compound & space group & system & method & calculated bandgap [eV] & measured \\
\hline
monoclinic IrCu5 & C2/m & - & PBEsol & 0.0 & - \\
corundum-type indium oxide & R-3c & (0001) surface, 14.6 Å thin film & PBEsol & 1.2 & bulk In2O3 (rhombohedral (corundum-type), from the matched diffraction card and hexagonal indexing, R-3c): optical gap 3.08 eV (powder, UV-visible absorption) \\
MnFePtNi & P4mm & (110) surface, 7.6 Å film & PBEsol & 0.0 & - \\
orthorhombic molybdenum tetraboride (MoB4) & Immm & (110) surface, 15.2 Å thin film & r2SCAN & 0.0 & - \\